Simulation summary

When wurtzite ZnTe is calculated with DFT (PBEsol) (remark: doubtful), the mean high-frequency relative permittivity is 8.776 and the polarization-averaged long-wavelength refractive index is 2.962. Experiment gives ZnTe (F-43m) an electronic permittivity of 7.28. Experiment gives ZnTe (cubic, F-43m) a refractive index of 2.99 (at 633 nm).